First-principles data

| crystal | space group | case | observed | functional | remark | result |
|---|---|---|---|---|---|---|
| CaO (quicklime) | - | uniaxial strain ε = -0.8% along [110] | unstrained CaO (Fm-3m): electronic permittivity 3.27; unstrained CaO (cubic, Fm-3m): refractive index 1.838 (at 589 nm, 298 K) | PBEsol | - | lowest optical phonon at the zone centre (negative if imaginary) 271.3 cm⁻¹; mean electronic relative permittivity 3.855; long-wavelength refractive index (mean over directions) 1.963 |
| ScTe (scandium monotelluride) | P63/mmc | - | - | r2SCAN | - | lowest optical phonon at the zone centre (negative if imaginary) 75.03 cm⁻¹ |
| SNF | P-421c | at p = 1 GPa | - | HSE06+D3(BJ) | - | lowest optical phonon at the zone centre (negative if imaginary) 54.17 cm⁻¹ |
| ordered Mg0.5Zn0.5Te | R3m | - | - | PBEsol | - | lowest optical phonon at the zone centre (negative if imaginary) 37.26 cm⁻¹ |
| SrLi2PtPb | I4mm | - | - | PBEsol | - | lowest optical phonon at the zone centre (negative if imaginary) 62.34 cm⁻¹ |
| VB2 (vanadium diboride) | P63/mmc | - | - | SevenNet-l3i5 (machine-learned potential) | - | lowest optical phonon at the zone centre (negative if imaginary) 111.3 cm⁻¹ |
| Cd3Pb2SSe4 | Imm2 | - | - | PBEsol | - | lowest optical phonon at the zone centre (negative if imaginary) 28.17 cm⁻¹ |
| ZrMoS4 | Pm | +1.5% biaxial strain in the (001) plane | - | GFN1-xTB (tight binding) | doubtful: it relaxed to a cell whose proportions differ from the given one's by over 8% | lowest optical phonon at the zone centre (negative if imaginary) 99.89 cm⁻¹ |
| ZrAgZnIn | P4mm | - | - | r2SCAN | - | lowest optical phonon at the zone centre (negative if imaginary) 81.97 cm⁻¹ |
| Ga2Al3PBi4 | R3m | - | - | PET-OMat-S (machine-learned potential) | - | lowest optical phonon at the zone centre (negative if imaginary) 25.87 cm⁻¹ |
| Ga4PAsSb2 | Pmm2 | uniaxial strain ε = +1.5% along [010] | - | r2SCAN | - | lowest optical phonon at the zone centre (negative if imaginary) 59.75 cm⁻¹ |
| Ga5PAsSb3 | R3m | cell parameters taken from In5PAsSb3 | - | PBEsol | - | lowest optical phonon at the zone centre (negative if imaginary) 34.48 cm⁻¹ |
| Al2InPN2 | P3m1 | - | - | PBEsol | - | lowest optical phonon at the zone centre (negative if imaginary) 82.71 cm⁻¹ |
| CdCaO2 | Pnma | - | - | LDA | - | lowest optical phonon at the zone centre (negative if imaginary) 49.55 cm⁻¹ |
| Ti4SiC2As | P-6m2 | - | - | PBEsol | - | lowest optical phonon at the zone centre (negative if imaginary) 128.7 cm⁻¹; resistivity from phonons at 300 K (in the basal plane) 28.08 μΩ cm; resistivity from phonons at 300 K (along c) 51.63 μΩ cm; electron-phonon coupling constant λ 0.384; electrons' mean free path at 300 K 6.214 nm |
| ordered MoSi0.5Ge0.5 | Amm2 | - | - | PET-OMAD-S (machine-learned potential) | - | lowest optical phonon at the zone centre (negative if imaginary) 156.5 cm⁻¹ |
| Ti3WZr2 | R-3m | - | - | PBEsol | - | lowest optical phonon at the zone centre (negative if imaginary) -39.30 cm⁻¹ |
| Zn6S5Te | Cm | - | - | PBEsol | - | lowest optical phonon at the zone centre (negative if imaginary) 44.88 cm⁻¹ |
| NiFeHfSi2 | I-4m2 | ε = -2.4% along [001], all other strain components zero | - | HSE06 | - | lowest optical phonon at the zone centre (negative if imaginary) 142.2 cm⁻¹ |
| CsPbI3 (cesium lead triiodide) | Cmcm | - | CsPbI3 (phase not stated): refractive index 2.46 (at 435 nm) | r2SCAN | - | lowest optical phonon at the zone centre (negative if imaginary) 22.68 cm⁻¹; mean electronic relative permittivity 4.520; long-wavelength refractive index (mean over directions) 2.126 |
| VYS4 | P-1 | - | - | PET-OMat-S+D3(BJ) (machine-learned potential) | - | lowest optical phonon at the zone centre (negative if imaginary) 78.25 cm⁻¹ |
| PdZnSc2 | Fm-3m | - | - | PBEsol | - | lowest optical phonon at the zone centre (negative if imaginary) 77.03 cm⁻¹; electron-phonon coupling constant λ 0.418; electrons' mean free path at 300 K 4.760 nm |
| CuTa2 | I4/mmm | - | - | AM05 | - | lowest optical phonon at the zone centre (negative if imaginary) 97.70 cm⁻¹ |
| TaCaO3 | R3c | - | - | PBEsol | - | lowest optical phonon at the zone centre (negative if imaginary) 101.2 cm⁻¹ |
| YbCs2Cl4 | I4/mmm | at p = 1.5 GPa | - | SevenNet-0 (machine-learned potential) | - | lowest optical phonon at the zone centre (negative if imaginary) 35.19 cm⁻¹ |
| B11 CuTi | - | +2.4% (100) biaxial strain | - | GAM | - | lowest optical phonon at the zone centre (negative if imaginary) 181.7 cm⁻¹ |
| RuK2ClBr5 | I4mm | - | - | r2SCAN | doubtful: it relaxed to a cell whose proportions differ from the given one's by over 8% | lowest optical phonon at the zone centre (negative if imaginary) -30.82 cm⁻¹ |
| Co2PtFe3 | Cmmm | - | - | MACE-MPA-0 (machine-learned potential) | doubtful: it relaxed to a cell whose proportions differ from the given one's by over 8% | lowest optical phonon at the zone centre (negative if imaginary) 121.4 cm⁻¹ |
| B2NP | Pmc21 | - | - | PBEsol | - | lowest optical phonon at the zone centre (negative if imaginary) 242.6 cm⁻¹ |
| LuMgNO | Pmc21 | cell parameters taken from MgLaNO | - | r2SCAN+D3(BJ)-ATM | - | lowest optical phonon at the zone centre (negative if imaginary) 94.07 cm⁻¹; mean electronic relative permittivity 4.513; long-wavelength refractive index (mean over directions) 2.124 |
| Ni7Mn | Fm-3m | -0.75% (001) biaxial strain | - | PBEsol | - | lowest optical phonon at the zone centre (negative if imaginary) 143.1 cm⁻¹ |
| Ag2MgSiSe4 | Pmn21 | - | - | PBEsol | - | lowest optical phonon at the zone centre (negative if imaginary) 25.00 cm⁻¹ |